Calculations on RbMn2AlO6 (P-31m) with r2SCAN+rVV10 (remark: the magnetic order is undecided) yield a largest site-resolved magnetic moment of 2.55 Bohr magnetons, a magnetic polarization J of 0.50 T and an energy advantage of parallel spin alignment over the best alternative arrangement of 0.0 meV per magnetic atom.

Calculations on rhombohedral CoSrOSe (R3m, No. 160) with r2SCAN+rVV10 yield a largest site-resolved magnetic moment of 2.15 Bohr magnetons, a magnetic polarization J of 0.00 T and an energy advantage of parallel spin alignment over the best alternative arrangement of -42 meV per magnetic atom.

Calculations on monoclinic NiCsO2 (C2/c, No. 15) with r2SCAN+U yield a largest site-resolved magnetic moment of 1.75 Bohr magnetons, a magnetic polarization J of 0.00 T and an energy advantage of parallel spin alignment over the best alternative arrangement of -63 meV per magnetic atom.

With r2SCAN, we obtain for RaAc2AgO5 (P4/mbm) (remark: the magnetic order is undecided) a largest site-resolved magnetic moment of 0.40 Bohr magnetons, a magnetic polarization J of 0.07 T and an energy advantage of parallel spin alignment over the best alternative arrangement of 0.0 meV per magnetic atom.

With r2SCAN, we obtain for rhombohedral Fe2Ni3GeO8 (R3m, No. 160) a largest site-resolved magnetic moment of 3.80 Bohr magnetons, a magnetic polarization J of 0.50 T and an energy advantage of parallel spin alignment over the best alternative arrangement of -183 meV per magnetic atom.

Calculations on orthorhombic V2CdCuO6 (Immm, No. 71) with r2SCAN yield a largest site-resolved magnetic moment of 0.75 Bohr magnetons, a magnetic polarization J of 0.12 T and a Fermi-level spin polarization magnitude of 100 %.

With r2SCAN, we obtain for triclinic MoLiO3 (P-1, No. 2) a largest site-resolved magnetic moment of 0.38 Bohr magnetons, a magnetic polarization J of 0.00 T, a Fermi-level spin polarization magnitude of 0.0 % and an energy advantage of parallel spin alignment over the best alternative arrangement of -5 meV per magnetic atom.

Calculations on NaMnAs (P4/nmm) with r2SCAN yield a largest site-resolved magnetic moment of 3.96 Bohr magnetons, a magnetic polarization J of 0.00 T and an energy advantage of parallel spin alignment over the best alternative arrangement of -461.2 meV per magnetic atom. As measured, it has an ordered moment of 4 μB (tetragonal Cu2Sb-type, powder, for Mn, neutron diffraction).

Calculations on V6O13 (C2/m) with r2SCAN+U yield a largest site-resolved magnetic moment of 0.80 Bohr magnetons, a magnetic polarization J of 0.21 T and a Fermi-level spin polarization magnitude of 100 %.

Calculations on hexagonal Be2Co3Hf (P6/mmm, No. 191) with PBE yield a largest site-resolved magnetic moment of 0.48 Bohr magnetons, a magnetic polarization J of 0.22 T, a Fermi-level spin polarization magnitude of 60 % and an energy advantage of parallel spin alignment over the best alternative arrangement of 3 meV per magnetic atom.

With r2SCAN+rVV10, we obtain for rhombohedral vanadium diiodide (R-3m, No. 166) a largest site-resolved magnetic moment of 2.63 Bohr magnetons, a magnetic polarization J of 0.00 T and an energy advantage of parallel spin alignment over the best alternative arrangement of -9 meV per magnetic atom.

With PBE, we obtain for rhombohedral ordered MnSe0.75S0.25 (R3m, No. 160) a largest site-resolved magnetic moment of 3.87 Bohr magnetons and a magnetic polarization J of 0.60 T.

With r2SCAN, we obtain for Mn2NiPtSb2 (Amm2) a largest site-resolved magnetic moment of 3.91 Bohr magnetons and a Fermi-level spin polarization magnitude of 2 %.

With r2SCAN+rVV10, we obtain for tetragonal BiCoU2Sb3 (P-4m2, No. 115) a largest site-resolved magnetic moment of 2.32 Bohr magnetons, a magnetic polarization J of 0.00 T and a Fermi-level spin polarization magnitude of 0.0 %.

With r2SCAN, we obtain for orthorhombic NiKAs (Pnma, No. 62) a largest site-resolved magnetic moment of 0.27 Bohr magnetons, a magnetic polarization J of 0.07 T, a Fermi-level spin polarization magnitude of 29 % and an energy advantage of parallel spin alignment over the best alternative arrangement of 0.0 meV per magnetic atom.

Calculations on tetragonal Ni3LiO3F (P4/mmm, No. 123) with r2SCAN+U yield a largest site-resolved magnetic moment of 1.67 Bohr magnetons, a magnetic polarization J of 0.00 T and an energy advantage of parallel spin alignment over the best alternative arrangement of -105.2 meV per magnetic atom.